DFT results

Q: What does PBE+U give for orthorhombic LiMn3Ni2O8 [Imm2]?
A: The net spin moment is 1.00 Bohr magnetons per atom.

Task: estimate the PET-OMAD-S (machine-learned potential) result for Pb6C5Ge [P3m1] (remark: doubtful: it includes the strain energy of another functional's geometry).
Answer: E_form 1.34 eV per atom

Q: What does DFT-PBEsol give for a 2D sheet of Fe2OTe (remark: doubtful: the cells may differ in a second way, such as a distortion that only some of them made, so their differences needn't come from the stated change)?
A: The density of electronic states g(E) within roughly 0.2 eV on either side of the Fermi level is 0.642 states/eV per atom, the DOS spin polarization near EF is -44.54 % and the largest on-site spin moment is 2.725 μ_B.

Task: estimate the DFT-PBEsol result for SrTiO3 [P4mm] (remark: without LO-TO splitting).
Answer: highest-frequency Γ mode without LO–TO splitting 547 cm-1
Experiment gives SrTiO3 (cubic perovskite, Pm-3m) a highest zone-centre phonon of 546 cm⁻¹ (earlier experimental reports).

Q: What does DFT-PBEsol give for hexagonal TaNbIn2Se4 [P-6m2] (under an applied pressure of 4.5 GPa)?
A: The length of lattice vector a is 3.312 Å, the c lattice constant is 35.94 Å, the density ρ is 7.970 g/cc, the ⟨dNN⟩ is 2.612 Å, the shortest In nearest-neighbour distance is 2.792 Å and the largest In–ligand distance in the first coordination shell is 2.823 Å.

Task: estimate the DFT-PBE result for orthorhombic SrNiIn4 [Cmcm].
Answer: largest on-site spin moment 0.000 μ_B

Q: What does WC give for cubic Pt2ReGa [Fm-3m] (keeping the Pt2MnGa lattice)?
A: The net spin moment is 0.00 Bohr magnetons per atom.

Q: What does mBJ give for BaSr2Ti3O9 [P-3m1]?
A: The average electron effective mass is 0.78 m_0.

Task: estimate the DFT-PBE result for monoclinic Be3Zn3S4Se2 [Cm].
Answer: shortest S nearest-neighbour distance 2.091 Å and largest S–ligand distance in the first coordination shell 2.376 Å

Q: What does HSE06@PBE give for monoclinic InTe [C2/m] (remark: doubtful: the step to a band edge, which was taken from another method's bands, may not hold here)?
A: The theoretical energy gap is 0.46 eV.
Measurements on InTe (I4/mcm) find a band gap of 0.22 eV (polycrystal, optical absorption).

Q: What does DFT-PBEsol give for orthorhombic Fe2CoPd [Amm2]?
A: The net spin moment is 1.91 Bohr magnetons per atom.

Q: What does HSE06@PBE give for tetragonal CSi5N8 [I-4] (uniaxially strained by -1% along [001])?
A: The theoretical energy gap is 3.69 eV.